We ran HSE03 on RuIrNiAl₃ [P4mm] and found that its calculated band gap is 0.0 eV.
We ran r2SCAN meta-GGA on KAl₂NbO₆ [R3] and found that its average electron effective mass is 2.04 m0.
When PbBi₂S₄ [R3̄m] is calculated with r²SCAN+rVV10, the hole eff. mass (directional harmonic avg.) is 0.691 m0.
We ran ωB97X on Na2CuAg3Cl6 [C2] (-2.4% biaxial strain in the (100) plane) and found that its calculated band gap is 7.4 eV.
We ran PET-OMat-S (machine-learned potential) on Tl2HSCl [P4mm] (remark: without LO-TO splitting) and found that its highest-frequency Γ mode without LO–TO splitting is 2584 cm^-1.
We ran GW (G₀W₀@HSE06) on NaAu₃TiS₄ [P4̄3m] and found that its calculated minimum vertical band gap is 1.741 eV.
When CeCuGe [P63/mmc] (+1.6% biaxial strain in the (0001) plane, other dimensions held) is calculated with DFT (PBEsol), the density of electronic states g(E) within roughly 0.2 eV on either side of the Fermi level is 2.643 states/eV per atom, the spin polarisation near the Fermi level is 79.44 %, the maximum atom-resolved spin moment is 0.715 Bohr magnetons, the E_strained − E_unstrained is 7.247 meV per atom and the ⟨σ_∥⟩ (tension positive) is 3.448 GPa. Measurements on unstrained CeCuGe (P63/mmc) find an ordered moment of 1.11 μB (for Ce, 1.5 K, neutron powder diffraction).
We ran HSE06 hybrid DFT on MnReIr₁₀ [C2/m] and found that its density of electronic states g(E) within roughly 0.4 eV on either side of the Fermi level is 0.605 states/eV per atom, its spin polarisation near the Fermi level is 17.71 % and its maximum atom-resolved spin moment is 4.096 Bohr magnetons.
We ran HSE06 hybrid DFT on Sn₂In₂STe₄ [P3̄m1] (remark: doubtful: it includes the strain energy of another functional's geometry) and found that its ΔH_f is -0.3 eV/atom.
We ran r2SCAN meta-GGA on Ba₂MnH₇ [Cm] and found that its average electron effective mass is 1.28 m0.
We ran rev-vdW-DF2 on Pt₆Zn₂N [Fm3̄m] and found that its ΔH_f is 0.0 eV/atom.
When Cd₅S₄Se [R3m] (2 GPa) is calculated with PET-OMat-S (machine-learned potential) (remark: without LO-TO splitting), the highest-frequency Γ mode without LO–TO splitting is 294 cm^-1.
We ran DFT (PBEsol) on Na₂CdSiSe₄ [I4̄] and found that its hole eff. mass (directional harmonic avg.) is 1.051 m0, its polycrystalline shear modulus in the Voigt-Reuss-Hill approximation is 6.32 GPa, its Young's modulus E in the Hill approximation is 17.54 GPa, its elastic stiffness coefficient c11 is 51.90 GPa and its elastic stiffness coefficient c12 is 23.76 GPa.
We ran HSE06 hybrid DFT on Na₂HgSiS₄ [I4̄2m] and found that its V/N is 24 Å³ per atom.
We ran MACE-MPA-0 (machine-learned potential) on In₃AlS₆ [R3] and found that its compression modulus is 78 GPa.
We ran BEEF-vdW on ZrPtSe2Te2 [Pm] and found that its calculated band gap is 0.0 eV.
When Cd₅SeTe₄ [I4̄] is calculated with DFT (PBEsol), the lowest optical-branch frequency at the BZ center (negative for an imaginary mode) is 40.54 cm^-1.
When Sc₄AlGa₃ [Cm] is calculated with r2SCAN meta-GGA, the density of electronic states g(E) within roughly 0.2 eV on either side of the Fermi level is 0.851 states/eV per atom.
We ran TM on PdAg [Fd3̄m] (remark: doubtful: it includes the strain energy of another functional's geometry) and found that its ΔH_f is -0.1 eV/atom.
When Mg₂Pd₃Sn [P3̄m1] is calculated with DFT-LDA, the ΔH_f is -0.7 eV/atom.
We ran r2SCAN meta-GGA on RuCu₅ [Cmmm] and found that its density of electronic states g(E) within roughly 0.2 eV on either side of the Fermi level is 0.779 states/eV per atom.
We ran r2SCAN meta-GGA on Cs₂PdTe₂ [Immm] and found that its average electron effective mass is 0.65 m0.
When Pb₃ZnSeTe₃ [Amm2] is calculated with HLE16 (remark: doubtful), the hole eff. mass (directional harmonic avg.) is 0.579 m0.
When BaRhSiO₆ [P312] is calculated with HSE12s, the lowest optical-branch frequency at the BZ center (negative for an imaginary mode) is 92.46 cm^-1.